DFT results

Au (space group Fm-3m) | LDA | D(E) averaged from about 0.4 eV below to about 0.4 eV above E_F: 0.302 states/eV per atom
Ti3NbC4 (space group Pm-3m, #221) | r2SCAN | D(E) averaged from about 0.4 eV below to about 0.4 eV above E_F: 0.221 states/eV per atom
CuRh (space group P4/mmm, #123) | PBE | D(E) averaged from about 0.4 eV below to about 0.4 eV above E_F: 1.510 states/eV per atom | enthalpy of mixing ΔH_mix with respect to pure Fm-3m rhodium and Fm-3m copper: 141.7 meV per atom
body-centered cubic V | PBE | D(E) averaged from about 0.4 eV below to about 0.4 eV above E_F: 1.571 states/eV per atom
D022 VAl3 (space group I4/mmm) | PW91 | D(E) averaged from about 0.4 eV below to about 0.4 eV above E_F: 0.268 states/eV per atom
hcp Mg (space group P63/mmc) | PBE | D(E) averaged from about 0.4 eV below to about 0.4 eV above E_F: 0.393 states/eV per atom
δ-HfN | r2SCAN | D(E) averaged from about 0.4 eV below to about 0.4 eV above E_F: 0.292 states/eV per atom | direction-averaged Drude plasma frequency: 9.344 eV | directionally averaged resistivity–mean free path product: 6.582 10⁻¹⁶ Ω m²; vs measured: HfN (Fm-3m): plasma energy = 8.01 eV (film, 295 K, Drude-Lorentz fit to published optical spectra)
ordered Hf0.25Ti0.75N (space group Pm-3m, #221) | revPBE | D(E) averaged from about 0.4 eV below to about 0.4 eV above E_F: 0.408 states/eV per atom
BaCdO2 (space group P4/mmm, #123) | PBE+D3 (remark: doubtful) | D(E) averaged from about 0.4 eV below to about 0.4 eV above E_F: 0.121 states/eV per atom
Sc3RhAu2 (space group P-3m1, #164) | LDA | D(E) averaged from about 0.4 eV below to about 0.4 eV above E_F: 0.701 states/eV per atom
LaPb3 (space group Pm-3m, #221) | LDA (VWN) | D(E) averaged from about 0.4 eV below to about 0.4 eV above E_F: 0.628 states/eV per atom
Mg3PbSe4 (space group Pm-3m) | WC | D(E) averaged from about 0.4 eV below to about 0.4 eV above E_F: 0.048 states/eV per atom
fcc Li | PBEsol | D(E) averaged from about 0.4 eV below to about 0.4 eV above E_F: 0.509 states/eV per atom | G_H: 5.73 GPa | VRH-averaged elastic modulus E: 15.13 GPa | elastic stiffness c11: 16.49 GPa | elastic stiffness c12: 12.75 GPa | elastic stiffness c44: 11.60 GPa; vs measured: Li (phase not stated): shear modulus = 4.2 GPa (83 K, low reliability); Li (β (bcc, A2), Im-3m): Young's modulus = 11.4 GPa
IrRh (space group P4/mmm, #123) | LDA | D(E) averaged from about 0.4 eV below to about 0.4 eV above E_F: 1.113 states/eV per atom | G_H: 216.3 GPa | VRH-averaged elastic modulus E: 541.8 GPa | highest phonon frequency at q = 0 for the cell used in the calculation: 234.2 cm^-1 | Poisson's ratio (Hill): 0.252 | isotropic aggregate V_P: 6.009 km s⁻¹
Pt6ZnSn (space group Fm-3m) | revTPSS | D(E) averaged from about 0.4 eV below to about 0.4 eV above E_F: 0.584 states/eV per atom
fcc Ir (space group Fm-3m) | PW91 | D(E) averaged from about 0.4 eV below to about 0.4 eV above E_F: 0.996 states/eV per atom